* W3MoO12 (Cm, #8): mBJ calculated electronic band gap 2.11 eV
* cubic PbTiO3 (Pm-3m, #221): DFT-PBEsol (remark: doubtful) D_calc 8.373 g cm⁻³ [measured: PbTiO3 (macedonite, tetragonal perovskite, P4mm): density = 7.82 g/cm³]
* K3S2O (P3), +0.8% biaxial strain in the (0001) plane: DFT-PBE strain energy per atom 0.306 meV/atom, ⟨σ∥⟩ (tension positive) 0.303 GPa
* Ga2AlN3 (P6_3mc, #186): PET-OMAD-S (machine-learned potential) energy relative to the P3m1 ordering with 33% unlike pairs 0.104 meV/atom
* In3AlN4 (Cm, #8), under biaxial strain of +1.5% in the (001) plane: DFT (r2SCAN) lattice parameter a 12.79 Å, b-axis length 3.475 Å, unit-cell parameter c 5.917 Å, D_calc 6.149 g cm⁻³, mean NN distance 2.032 Å, shortest N–neighbor distance in the first coordination shell 1.921 Å
* SnO2 (P4_2/nmc, #137): SevenNet-0 (machine-learned potential) average volume per atom 12.0 Å³/atom [measured: SnO2 (P42/mnm): volume = 11.92 Å³/atom (diffraction)]
* Mg2Cd2SeTe3 (Cm, #8), +1.6% strain applied along the [001] axis: WC calculated electronic band gap 1.08 eV
* MnZnPI (Cm, #8), under biaxial strain of +0.75% in the (010) plane: BLYP magnetic moment per atom 0.00 μ_B/atom